DFT results

Sb2SeTe2 [R3m, no. 160] by PET-OMat-S+D3(BJ) (machine-learned potential) => volume 29.8 Å^3/atom; vs experiment: Sb2SeTe2 (R-3m): volume 30.32 Å³/atom (302 K, diffraction)
Mg2GeO4 [I-42d, no. 122] by DFT (LDA) => volume 10.8 Å^3/atom; vs experiment: Mg2GeO4 (Fd-3m): volume 10.01 Å³/atom (diffraction)
ilmenite NiTiO3 [R-3] by rigid-ion Morse (force field) (remark: not the ground state) => volume 10.4 Å^3/atom; vs experiment: volume 10.08 Å³/atom (diffraction)
MgSb2 [P21/m, no. 11] by DFT-PBE => volume 28.0 Å^3/atom
WZrTe4 [Pmn21] by PBE+D3(BJ) => volume 26.0 Å^3/atom
CdBiO2Br [P21/m, no. 11] by PBE+D3 => volume 21.0 Å^3/atom
InAl2N3 [P3m1, no. 156] by PET-OMat-S+D3(BJ) (machine-learned potential) => volume 12.1 Å^3/atom
ZrWN2 [P-6m2, no. 187] by PET-OMAD-S (machine-learned potential) => volume 12.5 Å^3/atom
K3B2Ta3O12 [P-62m, no. 189] by DFT-r2SCAN => volume 13.2 Å^3/atom; vs experiment: volume 13.02 Å³/atom (diffraction)
Pt12Pd2Au [C2/m] by DFT-PBE => volume 15.7 Å^3/atom
AlBN2 [Cm, no. 8] by SevenNet-l3i5 (machine-learned potential) => volume 9.2 Å^3/atom
SbAs [R3m] by PW91 => volume 27.2 Å^3/atom; vs experiment: SbAs (R-3m): volume 25.35 Å³/atom (diffraction)